Calculated properties

Within DFT-r2SCAN, LuFe2O4 (R-3m) is found to have a lattice parameter along the a axis of 3.427 Å and a c lattice constant of 24.921 Å. In the lab, it shows a = 3.433, c = 25.227 Å (rhombohedral layered LuFe2O4, ceramic, hexagonal setting, X-ray diffraction).

SmAlO3 (Pnma) was studied in DFT-PBE, where its high-frequency dielectric constant ε_∞ equals 4.37.

laurite (ruthenium disulphide) (on the r2SCAN structure) was studied in LC-ωPBE, where its calculated smallest direct gap equals 6.83 eV. Measurements on it find a smallest direct gap of 1.85 eV.

inverse perovskite barium lithium fluoride was studied in HSE06+D3, where its static dielectric constant κ equals 13. Experiment gives it a static permittivity of 11.71 (cubic).

Within HSEsol, β-SrCN2 (R-3m) is found to have a formation enthalpy of -0.9 eV atom⁻¹. In the lab, SrCN2 (phase not stated) shows a formation enthalpy of -0.786 eV/atom (298 K).

Within MS2, MgBr2 (magnesium dibromide) (No. 164) is found to have an atomic volume of 28 Å^3/atom.

B1 gadolinium mononitride was studied in PBE0, where its lattice parameter along the a axis equals 4.979 Å. Experimentally, it has a = 4.988 Å (B1).

Within DFT-PBE, Gd5Si3 (No. 193) is found to have an atomic volume of 26 Å^3/atom. In the lab, Gd5Si3 (P63/mcm) shows a volume of 25.19 Å³/atom (diffraction).